Within r2SCAN, from the elastic constants, defect chalcopyrite Al₂HgTe₄ is found to have a longitudinal sound velocity v_l (polycrystalline average) of 3.14 km s⁻¹, a transverse elastic wave velocity v_t of the polycrystalline material of 1.80 km s⁻¹ and an elastic Debye temperature of 183 K.
Within r2SCAN, from the elastic constants, GdTiTaO6 [P312] is found to have a longitudinal sound velocity v_l (polycrystalline average) of 6.13 km s⁻¹, a transverse elastic wave velocity v_t of the polycrystalline material of 3.24 km s⁻¹ and an elastic Debye temperature of 457 K.
Within r2SCAN, from the elastic constants, spinel HgIn₂S₄ is found to have a longitudinal sound velocity v_l (polycrystalline average) of 4.27 km s⁻¹, a transverse elastic wave velocity v_t of the polycrystalline material of 2.01 km s⁻¹ and an elastic Debye temperature of 231 K.
Within r2SCAN, from the elastic constants, the zinc beryllium oxide ZnBeO₂ [Pna2₁] is found to have a longitudinal sound velocity v_l (polycrystalline average) of 7.83 km s⁻¹, a transverse elastic wave velocity v_t of the polycrystalline material of 4.23 km s⁻¹ and an elastic Debye temperature of 675 K.
Within r2SCAN, from the elastic constants, lanarkite (O₅Pb₂S) is found to have a longitudinal sound velocity v_l (polycrystalline average) of 3.05 km s⁻¹, a transverse elastic wave velocity v_t of the polycrystalline material of 1.47 km s⁻¹ and an elastic Debye temperature of 189 K.
Within r2SCAN, from the elastic constants, Ag₈S₆Si [Pna2₁] is found to have a longitudinal sound velocity v_l (polycrystalline average) of 3.32 km s⁻¹, a transverse elastic wave velocity v_t of the polycrystalline material of 1.43 km s⁻¹ and an elastic Debye temperature of 177 K. Experimentally, it has a Debye temperature of 163.8 K (polycrystal, 300 K, from elastic constants, ultrasonic speeds of sound).
Within r2SCAN, from the elastic constants, FeB-type HfSi [Pnma] is found to have a longitudinal sound velocity v_l (polycrystalline average) of 5.45 km s⁻¹, a transverse elastic wave velocity v_t of the polycrystalline material of 3.20 km s⁻¹ and an elastic Debye temperature of 409 K.
the strontium tin oxide Sr₂Sn₃O₈ [C2/m] was studied in r2SCAN, from the elastic constants, where its longitudinal sound velocity v_l (polycrystalline average) equals 5.59 km s⁻¹, its transverse elastic wave velocity v_t of the polycrystalline material equals 2.87 km s⁻¹ and its elastic Debye temperature equals 384 K.